Simulation summary

DFT-PBEsol gives CdIn4P4S (R3m) an atomic volume of 25.3 Å3/atom.

DFT (r2SCAN) predicts that LaNiO3 (Imma, no. 74) has an atomic volume of 11.1 Å3/atom. Experiment gives LaNiO3 (R-3c) a volume of 11.25 Å³/atom (diffraction).

DFT (r2SCAN) gives ordered Ti3Te0.5S0.5 (Amm2, no. 38) (Amm2 order with 0% unlike pairs) an atomic volume of 16.8 Å3/atom.

rVV10 gives C2N4O4Te3 (C2/c) an atomic volume of 17.3 Å3/atom.

hybrid DFT (HSE06) predicts that cesium hexachlorocerate(IV) (Fm-3m, no. 225) has an atomic volume of 35.6 Å3/atom. Experimentally, Cs2CeCl6 (P-3m1) has a volume of 32.48 Å³/atom (diffraction).

PET-OMat-S (machine-learned potential) gives Ti2WAl2 (C2/m) (at 10 GPa) an atomic volume of 15.1 Å3/atom.

PET-OMAD-S (machine-learned potential) predicts that Ga2GeSnY3 (Cm, no. 8) has an atomic volume of 22.6 Å3/atom.

PET-MAD-S 1.6 (machine-learned potential) predicts that C2N2NbTi3 (R-3m, no. 166) (at 12 GPa) has an atomic volume of 9.7 Å3/atom.

SevenNet-0+D3(BJ) (machine-learned potential) gives AlBr6GaPb (R3, no. 146) (-0.5% uniaxial strain along [11-20]) an atomic volume of 32.7 Å3/atom.

DFT-PBEsol gives Pd8Pt4ScZr3 (I4/mmm, no. 139) an atomic volume of 15.6 Å3/atom.

r²SCAN-L gives BaYPd4 (F-43m) an atomic volume of 20.4 Å3/atom.

r²SCAN+D3(BJ) predicts that Cl2F3ISi (Cmce, no. 64) (at 0.5 GPa) has an atomic volume of 21.7 Å3/atom.

DFT-PBEsol gives lime (calcium oxide) an atomic volume of 13.5 Å3/atom. Measurements on CaO (Fm-3m) find a volume of 13.91 Å³/atom (diffraction).

BEEF-vdW gives Co2Pt3 (Cmmm, no. 65) an atomic volume of 14.2 Å3/atom.

DFT (r2SCAN) predicts that KAlSe2O8 (P-3m1) (at 8 GPa) has an atomic volume of 12.6 Å3/atom.

MACE-MPA-0 (machine-learned potential) predicts that Na2Nb2SSe3 (P3m1, no. 156) has an atomic volume of 20.2 Å3/atom.

r²SCAN+rVV10 predicts that yttrium oxyiodide (R-3m, no. 166) has an atomic volume of 23.4 Å3/atom.

DFT (LDA) gives ordered Hf0.5Zr0.5B2 (P6/mmm, no. 191) (-2% biaxial strain in the (10-10) plane) an atomic volume of 9.4 Å3/atom.

DFT-PBEsol predicts that HgMg3S3Te (R3m, no. 160) has an atomic volume of 25.4 Å3/atom.

DFT (r2SCAN) predicts that Hg3PbS2Se2 (Cmm2, no. 35) has an atomic volume of 28.8 Å3/atom.

SevenNet-0 (machine-learned potential) gives Co2FeGa (Fm-3m, no. 225) an atomic volume of 11.7 Å3/atom. As measured, it has a volume of 11.80 Å³/atom (diffraction).

EAM (force field) gives PdTa4 (I4/m, no. 87) (at 7.5 GPa) an atomic volume of 17.2 Å3/atom.

DFT (r2SCAN) gives IrTe3Y4 (Cmmm, no. 65) (Cmmm order) an atomic volume of 28.7 Å3/atom.

DFT-PBEsol predicts that Al4InN2P3 (R3m, no. 160) (+1% biaxial strain in the (0001) plane) has an atomic volume of 17.4 Å3/atom.